Formula; Symmetry; System; Theory; Result; observed
PtAg3; Pmmm; -; EAM (force field); "G_H 42.32 GPa; modulus of elasticity (Hill average) 115.0 GPa; ν (Hill average) 0.358; polycrystalline longitudinal sound velocity 3.765 km/s; transverse wave speed c_T in a polycrystalline solid 1.771 km/s; elastic-constant Debye temperature T_D 235.7 K"; -
Al2PSb; P-4m2, no. 115; -1% uniaxial strain along [100]; PBEsol; "G_H 36.00 GPa; modulus of elasticity (Hill average) 91.98 GPa; E(ε) − E(0) 0.763 meV atom⁻¹; uniaxial stress σ (positive in tension) -1.000 GPa; ν (Hill average) 0.277"; -
MgZn2Se2Te; P3m1, no. 156; -; PET-OMAD-S (machine-learned potential); "G_H 19.02 GPa; modulus of elasticity (Hill average) 50.75 GPa; elastic stiffness coefficient c11 82.58 GPa; elastic stiffness coefficient c12 37.26 GPa; elastic stiffness coefficient c13 32.71 GPa; elastic stiffness coefficient c33 87.50 GPa"; -
Cd2ZnS3; I-4m2, no. 119; -; PBEsol; "G_H 21.25 GPa; modulus of elasticity (Hill average) 57.61 GPa; elastic stiffness coefficient c11 100.6 GPa; elastic stiffness coefficient c12 38.36 GPa; elastic stiffness coefficient c13 58.74 GPa"; -
KF; Fm-3m, no. 225; -; PET-OMAD-S (machine-learned potential); "G_H 17.92 GPa; modulus of elasticity (Hill average) 45.14 GPa; elastic stiffness coefficient c11 66.08 GPa; elastic stiffness coefficient c12 13.94 GPa; elastic stiffness coefficient c44 13.88 GPa; frequency of the highest optical mode at Γ in the computed cell 195.6 cm-1"; shear modulus = 16 GPa, Young's modulus = 41 GPa, C11 = 65.6 GPa (NaCl structure, single crystal, 298 K, adiabatic, ultrasonic), C12 = 14.6 GPa (NaCl structure, single crystal, 298 K, adiabatic, ultrasonic), C44 = 12.5 GPa (rocksalt)
KI; Fm-3m; at 4 GPa; PET-OMAD-S (machine-learned potential); "G_H 7.94 GPa; modulus of elasticity (Hill average) 21.89 GPa; elastic stiffness coefficient c11 75.70 GPa; elastic stiffness coefficient c12 7.33 GPa; elastic stiffness coefficient c44 0.98 GPa; ν (Hill average) 0.379"; "KI (Fm-3m) at ambient pressure: shear modulus = 5.8 GPa (polycrystal, 298 K), Young's modulus = 14 GPa, C11 = 27.1 GPa (ultrasonic pulse technique), C44 = 3.75 GPa (single crystal, 295.55 K, Brillouin scattering), Poisson's ratio = 0.3; KI (cubic, Fm-3m) at ambient pressure: C12 = 4.3 GPa (single crystal, 298 K)"
C54 TiSi2; -; at 12 GPa; PET-OMAD-S (machine-learned potential); "G_H 120.8 GPa; modulus of elasticity (Hill average) 299.6 GPa; ν (Hill average) 0.240; polycrystalline longitudinal sound velocity 8.856 km/s; transverse wave speed c_T in a polycrystalline solid 5.180 km/s; elastic-constant Debye temperature T_D 731.2 K"; TiSi2 (Fddd) at ambient pressure: shear modulus = 116.9 GPa (single crystal, Hill average of Nakamura's measured elastic constants), Young's modulus = 265 GPa, Poisson's ratio = 0.24, longitudinal speed of sound = 8.629 km/s (single crystal, Hill average of Nakamura's measured single-crystal elastic constants), transverse speed of sound = 5.345 km/s (single crystal, Hill average of Nakamura's measured single-crystal elastic constants), Debye temperature = 662 K (single crystal, calorimetric, T^3 term of the specific heat)
NaCl-type LiBr; -; -; PBEsol; "G_H 19.18 GPa; modulus of elasticity (Hill average) 47.14 GPa; elastic stiffness coefficient c11 53.18 GPa; elastic stiffness coefficient c12 16.95 GPa; elastic stiffness coefficient c44 19.92 GPa"; shear modulus = 15.06 GPa (rock salt, 295 K, Hill average of single-crystal elastic constants, ultrasonic pulse), Young's modulus = 37.67 GPa (NaCl structure, polycrystal, 298 K, Voigt-Reuss-Hill average of single-crystal constants, from single-crystal elastic constants), C11 = 39.2 GPa (300 K), C12 = 18.8 GPa (rock salt, single crystal), C44 = 19.1 GPa (rock salt, single crystal)
GaAl2P2As; I-4m2, no. 119; -; GFN1-xTB (tight binding); "G_H 34.75 GPa; modulus of elasticity (Hill average) 89.12 GPa; elastic stiffness coefficient c11 122.0 GPa; elastic stiffness coefficient c12 29.92 GPa; elastic stiffness coefficient c13 52.77 GPa; elastic stiffness coefficient c33 98.78 GPa"; -
WMo2; I4/mmm, no. 139; -; PET-OMAD-S (machine-learned potential); "G_H 102.9 GPa; modulus of elasticity (Hill average) 274.3 GPa; elastic stiffness coefficient c11 435.1 GPa; elastic stiffness coefficient c12 191.5 GPa; elastic stiffness coefficient c13 190.7 GPa; elastic stiffness coefficient c33 436.5 GPa"; -
AlB2N2P; P3m1, no. 156; -; PET-OMat-S (machine-learned potential); "G_H 65.75 GPa; modulus of elasticity (Hill average) 177.3 GPa; elastic stiffness coefficient c11 306.6 GPa; elastic stiffness coefficient c12 154.1 GPa; elastic stiffness coefficient c13 63.77 GPa; elastic stiffness coefficient c33 608.0 GPa"; -
NaCl-type SrS; -; at 2 GPa; PET-OMAD-S (machine-learned potential); "G_H 34.41 GPa; modulus of elasticity (Hill average) 86.85 GPa; elastic stiffness coefficient c11 139.7 GPa; elastic stiffness coefficient c12 21.37 GPa; elastic stiffness coefficient c44 23.55 GPa; ν (Hill average) 0.262"; -
CsAu; Pm-3m, no. 221; +2.4% biaxial strain in the (110) plane; PBEsol; "G_H 7.53 GPa; modulus of elasticity (Hill average) 18.86 GPa; E(ε) − E(0) 3.325 meV atom⁻¹; ⟨σ_∥⟩ (tension positive) 0.600 GPa; ν (Hill average) 0.252"; -
VNb2CN2; I4/mmm, no. 139; -; PET-MAD-S 1.6 (machine-learned potential); "G_H 108.1 GPa; modulus of elasticity (Hill average) 284.0 GPa; elastic stiffness coefficient c11 423.2 GPa; elastic stiffness coefficient c12 311.9 GPa; elastic stiffness coefficient c13 106.4 GPa; elastic stiffness coefficient c33 425.4 GPa"; -
WNbMo2; P2/m, no. 10; -; MACE-MPA-0 (machine-learned potential); "G_H 110.0 GPa; modulus of elasticity (Hill average) 294.4 GPa; ν (Hill average) 0.337; polycrystalline longitudinal sound velocity 6.141 km/s; transverse wave speed c_T in a polycrystalline solid 3.042 km/s; elastic-constant Debye temperature T_D 400.4 K"; -
BaAuSb; P63/mmc, no. 194; -; PBEsol; "G_H 29.75 GPa; modulus of elasticity (Hill average) 74.94 GPa; elastic stiffness coefficient c11 120.7 GPa; elastic stiffness coefficient c12 49.83 GPa; elastic stiffness coefficient c13 25.49 GPa; elastic stiffness coefficient c33 61.22 GPa"; -
K2PtC2; P-3m1; -; PBEsol; "G_H 19.86 GPa; modulus of elasticity (Hill average) 51.69 GPa; elastic stiffness coefficient c11 40.90 GPa; elastic stiffness coefficient c12 18.20 GPa; elastic stiffness coefficient c13 10.50 GPa"; -
MgSc3B8; P6/mmm, no. 191; -; PET-OMAD-S (machine-learned potential); "G_H 168.7 GPa; modulus of elasticity (Hill average) 379.3 GPa; elastic stiffness coefficient c11 458.6 GPa; elastic stiffness coefficient c12 54.14 GPa; elastic stiffness coefficient c13 44.37 GPa; elastic stiffness coefficient c33 330.7 GPa"; -
ScGaN2; R-3m; +1% biaxial strain in the (0001) plane; PBEsol; "G_H 96.28 GPa; modulus of elasticity (Hill average) 249.7 GPa; elastic stiffness coefficient c11 402.9 GPa; elastic stiffness coefficient c12 123.8 GPa; elastic stiffness coefficient c13 96.00 GPa"; -
AlAs; -; +1% uniaxial strain along [111]; PBEsol; "G_H 39.65 GPa; modulus of elasticity (Hill average) 100.1 GPa; E(ε) − E(0) 0.879 meV atom⁻¹; uniaxial stress σ (positive in tension) 1.236 GPa; ν (Hill average) 0.263"; "unstrained AlAs (F-43m): shear modulus = 44 GPa, Young's modulus = 116 GPa; unstrained AlAs (zincblende, F-43m): Poisson's ratio = 0.3"
ilmenite CdTiO3; -; -; PET-OMAD-S (machine-learned potential); "G_H 49.27 GPa; modulus of elasticity (Hill average) 134.2 GPa; elastic stiffness coefficient c11 281.0 GPa; elastic stiffness coefficient c12 152.7 GPa; elastic stiffness coefficient c13 107.1 GPa; elastic stiffness coefficient c33 204.6 GPa"; CdTiO3 (perovskite, Pnma): shear modulus = 98 GPa (isotropic aggregate)
Zr2NbCN2; P3m1, no. 156; -; PET-OMAD-S (machine-learned potential); "G_H 145.5 GPa; modulus of elasticity (Hill average) 364.8 GPa; elastic stiffness coefficient c11 423.3 GPa; elastic stiffness coefficient c12 137.8 GPa; elastic stiffness coefficient c13 176.7 GPa; elastic stiffness coefficient c33 394.0 GPa"; -
B2 ScAg; -; -; PET-MAD-S 1.6 (machine-learned potential); "G_H 35.87 GPa; modulus of elasticity (Hill average) 93.26 GPa; elastic stiffness coefficient c11 107.8 GPa; elastic stiffness coefficient c12 62.75 GPa; elastic stiffness coefficient c44 49.00 GPa; ν (Hill average) 0.300"; -
chalcopyrite CuInTe2; -; -; PBEsol; "G_H 20.83 GPa; modulus of elasticity (Hill average) 54.96 GPa; elastic stiffness coefficient c11 68.12 GPa; elastic stiffness coefficient c12 42.42 GPa; elastic stiffness coefficient c13 41.74 GPa; elastic stiffness coefficient c33 67.44 GPa"; Young's modulus = 64 GPa (chalcopyrite, ultrasound)
NbRuSi; F-43m, no. 216; -; MACE-MPA-0 (machine-learned potential); "G_H 85.81 GPa; modulus of elasticity (Hill average) 230.2 GPa; elastic stiffness coefficient c11 336.5 GPa; elastic stiffness coefficient c12 194.8 GPa; elastic stiffness coefficient c44 97.51 GPa; ν (Hill average) 0.341"; -
Ti2VCN2; P3m1, no. 156; -; PET-OMat-S (machine-learned potential); "G_H 156.1 GPa; modulus of elasticity (Hill average) 391.6 GPa; elastic stiffness coefficient c11 473.8 GPa; elastic stiffness coefficient c12 157.7 GPa; elastic stiffness coefficient c13 172.3 GPa; elastic stiffness coefficient c33 440.0 GPa"; -
NiGa; Pm-3m; on the lattice of RuGa; MACE-MPA-0 (machine-learned potential); "G_H 11.46 GPa; modulus of elasticity (Hill average) 32.61 GPa; elastic stiffness coefficient c11 73.23 GPa; elastic stiffness coefficient c12 69.04 GPa; elastic stiffness coefficient c44 28.91 GPa; ν (Hill average) 0.423"; -
rock salt CaTe; Fm-3m, no. 225; -; rev-vdW-DF2; "G_H 25.58 GPa; modulus of elasticity (Hill average) 63.05 GPa; elastic stiffness coefficient c11 91.56 GPa; elastic stiffness coefficient c12 13.08 GPa; elastic stiffness coefficient c44 19.09 GPa"; -
LaYNb2O8; C2; -; PET-OMAD-S (machine-learned potential); "G_H 51.02 GPa; modulus of elasticity (Hill average) 135.4 GPa; frequency of the highest optical mode at Γ in the computed cell 776.2 cm-1; formation energy referenced to the C2/c phases of LaNbO4 and YNbO4 19.20 meV atom⁻¹; ν (Hill average) 0.327; polycrystalline longitudinal sound velocity 5.862 km/s"; -
delafossite CuGaO2; R-3m, no. 166; at 20 GPa; PBEsol; "G_H 56.93 GPa; modulus of elasticity (Hill average) 158.8 GPa; elastic stiffness coefficient c11 342.7 GPa; elastic stiffness coefficient c12 146.6 GPa; elastic stiffness coefficient c13 176.9 GPa"; -
ScPt; R-3m; -; PET-OMAD-S (machine-learned potential); "G_H 40.80 GPa; modulus of elasticity (Hill average) 111.3 GPa; elastic stiffness coefficient c11 168.4 GPa; elastic stiffness coefficient c12 121.6 GPa; elastic stiffness coefficient c44 59.25 GPa; frequency of the highest optical mode at Γ in the computed cell 229.9 cm-1"; -
K2Te; Fm-3m, no. 225; -; PET-OMAD-S (machine-learned potential); "G_H 6.66 GPa; modulus of elasticity (Hill average) 17.02 GPa; elastic stiffness coefficient c11 22.25 GPa; elastic stiffness coefficient c12 7.98 GPa; elastic stiffness coefficient c44 6.37 GPa; ν (Hill average) 0.277"; -